Task: estimate the PBE+D3(BJ) result for CdI2-type SnSe2 ((0001) plane strained biaxially by -1%).
Answer: V/N 25.4 A^3/atom
When unstrained SnSe2 (P-3m1) is measured, the volume is 25.74 Å³/atom (diffraction).

Q: What does PET-MAD-S 1.6 (machine-learned potential) give for Y2Sc5N7 in R-3m?
A: The lowest optical phonon frequency at Γ (imaginary shown as negative) is 87.73 cm^-1.

Q: What does GGA-PBEsol give for tetragonal perovskite SrSnO3 (under uniaxial strain of +2.25% in the [001] direction, other dimensions fixed) (remark: doubtful)?
A: The hole effective mass mh* harmonically averaged over directions is 1.588 m0.

Task: estimate the GGA-PBEsol result for ordered CdSe0.25Te0.75 in R3m.
Answer: V/N 32.7 A^3/atom

Task: estimate the r²SCAN result for CsBiF4 in R-3m (under 6 GPa pressure).
Answer: a 4.073 Å, c 22.56 Å, mass density 6.422 g/cm³, nearest-neighbor distance averaged over all atoms 2.377 Å, shortest Cs–neighbor distance in the first coordination shell 2.817 Å and longest center-to-vertex distance in the Cs coordination polyhedron 2.817 Å

Q: What does rev-vdW-DF2 give for ZnSnN2 in P-6m2?
A: The electronic DOS in a window of about ±0.2 eV centered on the Fermi energy is 0.274 states/eV per atom.

Task: estimate the r²SCAN result for SrPbTi2O6 in P4mm (remark: doubtful: it includes the strain energy of another functional's geometry).
Answer: enthalpy of formation -3.03 eV per atom

Q: What does DFT-LDA give for ZrSiGeO6 in P2?
A: The calculated direct band gap is 4.588 eV.